According to AM05, In$_7$As$_5$Sb$_2$ (space group I$\bar{4}$m2, No. 119) has a volume of 30 Å3/atom.
At the DFT (PBEsol) level, BaCaSiS$_4$ (space group P2$_1$/m, No. 11) shows a volume of 24 Å3/atom.
At the r²SCAN+D3(BJ)-ATM level, GaScIn2N4 (space group C2/m) shows a volume of 11 Å3/atom.
According to DFT (PBEsol), LaScCu₂O₄ (space group P3̄m1, trigonal) has a volume of 15 Å3/atom.
According to AM05, ZnO$_2$ (space group Pa$\bar{3}$, No. 205) (+3% equibiaxial strain in (001)) has a volume of 10 Å3/atom.
At the DFT (r2SCAN) level, Be$_2$Cd$_3$S$_3$Te$_2$ (space group R3m, No. 160) shows a volume of 24 Å3/atom.
According to DFT (r2SCAN), ordered Ga$_{0.5}$Al$_{0.5}$P (space group Pmm2, No. 25) has a volume of 20 Å3/atom.
At the DFT (PBEsol) level, ordered Al$_{0.5}$In$_{1.5}$SiS (space group C2, No. 5) shows a volume of 25 Å3/atom.
According to DFT (r2SCAN), Mg4HgS2Se3 (space group R3m) has a volume of 25 Å3/atom.
According to optB88-vdW, VMnGa (space group I4mm, No. 107) has a volume of 13 Å3/atom.
At the DFT (r2SCAN) level, Gd$_2$BiO$_2$ (space group I4/mmm, No. 139) (uniaxial [001] strain of -0.5%) shows a volume of 21 Å3/atom.
At the PET-MAD-S 1.6 (machine-learned potential) level, Co$_2$HfSi$_2$ (space group I4/mmm, No. 139) (+1.5% equibiaxial strain in (100)) shows a volume of 13 Å3/atom.
According to hybrid DFT (HSE06), HfTa$_2$Nb$_3$N$_6$ (space group P$\bar{6}$m2, No. 187) has a volume of 11 Å3/atom.
At the hybrid DFT (HSE06) level, ScAgPtZn (space group F-43m) shows a volume of 17 Å3/atom.
At the DFT (PBEsol) level, CsRbLi2Hg2Te4 (space group Cmm2) shows a volume of 34 Å3/atom.
According to CHGNet 0.3.0 (machine-learned potential), NbVO$_5$ (space group P4/nmm, No. 129) (external pressure of 6 GPa) has a volume of 13 Å3/atom.
According to r²SCAN+SOC, SrAg2Al (space group R3m) has a volume of 25 Å3/atom.
Measurements on Pd2Si (P-62m) find a volume of 13.94 Å³/atom (diffraction). According to MS1, Pd$_2$Si (space group R$\bar{3}$m, No. 166) has a volume of 15 Å3/atom.
In the lab, PtSn2 (Fm-3m) shows a volume of 22.25 Å³/atom (diffraction). At the TM level, fluorite-type PtSn$_2$ (space group Fm$\bar{3}$m, No. 225) shows a volume of 22 Å3/atom.
According to PET-OMAD-S (machine-learned potential), Rb$_2$KInBr$_4$ (space group P2/m, No. 10) (uniaxial [001] strain of -1%) has a volume of 37 Å3/atom.
According to DFT (r2SCAN), Be$_3$ZnSe$_4$ (space group P$\bar{4}$3m, No. 215) (+0.5% equibiaxial strain in (110)) has a volume of 19 Å3/atom.
Experiment gives unstrained SnS (Pnma) a volume of 24.19 Å³/atom (diffraction). At the DFT (PBEsol) level, herzenbergite (SnS) (-3% equibiaxial strain in (001)) shows a volume of 23 Å3/atom.
According to N12, ScAuAg (space group P4/mmm, No. 123) has a volume of 18 Å3/atom.
According to rMS-RPBEl, LuTi$_2$Ga$_4$ (space group I4/mmm, No. 139) has a volume of 17 Å3/atom.
At the SevenNet-0+D3(BJ) (machine-learned potential) level, Cd$_4$Hg$_2$Se$_2$Te$_3$S (space group C2, No. 5) shows a volume of 31 Å3/atom.
Experiment gives MoO2 (P42/mnm) a volume of 11.02 Å³/atom (diffraction). According to MS-PBEl, tetragonal MoO$_2$ has a volume of 12 Å3/atom.
At the DFT (r2SCAN) level, InAl$_2$NP$_2$ (space group Imm2, No. 44) (external pressure of 2 GPa) shows a volume of 18 Å3/atom.
At the DFT (r2SCAN) level, GdY$_3$Ir$_6$Ga$_2$ (space group R3m, No. 160) shows a volume of 18 Å3/atom.
At the DFT (r2SCAN) level, Sr$_2$CdO$_2$Br$_2$ (space group C2/m, No. 12) shows a volume of 23 Å3/atom.
At the DFT (PBEsol) level, YBiO$_4$ (space group P2/c, No. 13) shows a volume of 13 Å3/atom.
As measured, KNaSiF6 (Pnma) has a volume of 13.94 Å³/atom (diffraction). According to DFT (PBEsol), KNaSiF6 (space group P312) has a volume of 15 Å3/atom.
According to rVV10, Zr2PbGeS6Se2 (space group Cm) has a volume of 24 Å3/atom.